First-principles data

r2SCAN+rVV10 gives Ba₃TcN₃ (P6₃/m) a crystallographic density D_x of 5.63 g/cm^3, an E_hull (compound itself excluded from the hull) of -12 meV atom⁻¹, an atomization energy per atom of 4.80 eV per atom and a total density of states (TDOS) at E_F of 0.09 per eV per atom. r2SCAN meta-GGA gives BaPtGe (P2₁3) a solar absorptance of a flat surface of 53 %, a LSPR quality factor −ε′/ε″ (λ = 633 nm) of 0.00, a power reflection coefficient at 633 nm of 41 %, a visible light transmission (VLT) at 10 nm film thickness of 31 %, a variation of reflectance R with polarisation at 633 nm of 0 points and an average interband ε_2 from 800 to 2500 nm of 20.5. r2SCAN, for one domain at 0 K gives GaAsO₄ (I-4) an absolute c-axis piezoelectric strain coefficient d_33 of 0.0 pC/N. r2SCAN meta-GGA predicts that Na8Ir(HF2)F10 (C2/m) has a net magnetization of 0.00 Bohr magnetons per atom. r2SCAN meta-GGA gives CaPdN (P4/mmm) a net magnetization of 0.00 Bohr magnetons per atom. at 0 K, r2SCAN+rVV10 predicts that Ba6Ti5GeO18 (Amm2) has a max. clamped EO coefficient r_ij of 43.20 pm/V, a maximum clamped electro-optic figure of merit n³r of 531.6 pm/V and a maximum ratio of clamped n³r to the dielectric constant in the field direction of 7.35 pm/V. r2SCAN+D4 gives Lu₂Cu₂Se₃S (P2₁/m) a net magnetization of 0.00 Bohr magnetons per atom. r2SCAN meta-GGA gives Zr₂Ag₂Al (I4/mmm) a calculated band gap of 0.00 eV. r2SCAN meta-GGA predicts that Ir₃Pd₃Pt₄H₂ (P-4m2) has a crystallographic density D_x of 17.95 g/cm^3, an E_hull (compound itself excluded from the hull) of 21 meV atom⁻¹, an atomization energy per atom of 5.11 eV per atom and a total density of states (TDOS) at E_F of 0.90 per eV per atom. HSE06 hybrid DFT predicts that AuSc₂GeTe₅ (P2/m) has a calculated band gap of 0.71 eV. HSE06 hybrid DFT predicts that Sr₂ZnTeO₆ (C2/m) has a calculated smallest direct gap of 3.46 eV. When it is measured, the band gap is 4.14 eV (powder, 298 K, diffuse reflectance). HSE06 hybrid DFT predicts that Sr2(CN2)F2 (P-3m1) has a calculated smallest direct gap of 5.05 eV. r2SCAN meta-GGA predicts that ScHfC₂ (R-3m) has a crystallographic density D_x of 8.13 g/cm^3, an E_hull (compound itself excluded from the hull) of 124 meV atom⁻¹, an atomization energy per atom of 7.12 eV per atom and a total density of states (TDOS) at E_F of 0.46 per eV per atom. r2SCAN meta-GGA predicts that La2PBr2 (P-3m1) has a twice the first moment of the Eliashberg function α²F(ω) in r2SCAN of 76 meV² and an ω_log (r2SCAN) of 13.3 meV. r2SCAN+U gives NiGe₃F₆ (P3m1) a net magnetization of 0.00 Bohr magnetons per atom. r2SCAN+rVV10 gives KTaNbO₅ (Amm2) a calculated band gap of 0.00 eV.